Simulation summary

According to LDA, hexagonal Mg2ZnAl (P63/mmc, No. 194) has a volume of 18.1 Å³ per atom. At the r2SCAN level, hexagonal MoWN2 (P-6m2, No. 187) shows a volume of 10.2 Å³ per atom. According to HSE06+D3, COTe (R3m) (at 0.5 GPa) has a volume of 27.4 Å³ per atom. Experimentally, PbVO3 (P4mm) has a volume of 13.49 Å³/atom (293 K, diffraction). At the PBEsol level, cubic PbVO3 (Pm-3m, No. 221) (remark: doubtful) shows a volume of 11.4 Å³ per atom. Experiment gives Al4SiC4 (P63mc) at ambient pressure a volume of 11.20 Å³/atom (298 K, diffraction). At the PBEsol level, hexagonal Al4SiC4 (at a pressure of 3 GPa) shows a volume of 11.0 Å³ per atom. According to PBEsol, In3Ga2P4As (I-4m2) (at 3 GPa) has a volume of 22.8 Å³ per atom. According to HSE06, rhombohedral Ga3AlN3P (R3m, No. 160) (-1% isotropic strain within the (0001) plane) has a volume of 12.9 Å³ per atom. At the PBEsol level, tetragonal NpAsSe (P4/nmm, No. 129) shows a volume of 20.8 Å³ per atom. According to r2SCAN, tetragonal TiV5C4 (P4/m, No. 83) has a volume of 9.5 Å³ per atom. According to MACE-MPA-0 (machine-learned potential), ScPt6Ag (P4/mmm) (+1.6% biaxial strain in the (001) plane) has a volume of 16.3 Å³ per atom. At the SOGGA level, monoclinic Ag5SbSe4 (C2/m, No. 12) shows a volume of 20.9 Å³ per atom. At the PBEsol level, tetragonal NpAsS (P4/nmm, No. 129) (+1% isotropic strain within the (001) plane) shows a volume of 19.4 Å³ per atom.